BAlSbAs (P1), As_Sb^0 defect (next to 2 Al and 2 B), 48-atom supercell, referenced to the pure elements by AM05 (remark: doubtful: it includes the strain energy of another functional's geometry) → defect formation energy -0.60 eV
Fe2MnSi (Fm-3m) by DFT (LDA) → cell parameter a 5.469 Å, mass density 7.905 g/cm3, average nearest-neighbor distance 2.368 Å, minimum interatomic distance 2.368 Å [lab value: a = 5.663 Å (L2_1 full Heusler, 300 K, powder XRD)]
Al6GaAs5Sb2 (Cm) by HSE06@PBE → calculated max. energy gap near E_F 0.872 eV, calculated energy gap between occupied and unoccupied states 0.872 eV
SnInPt (Pmmn), (010) slab, 4.5 Å thick layer by DFT-PBEsol → density of electronic states g(E) within roughly 0.2 eV on either side of the Fermi level 0.465 states/eV per atom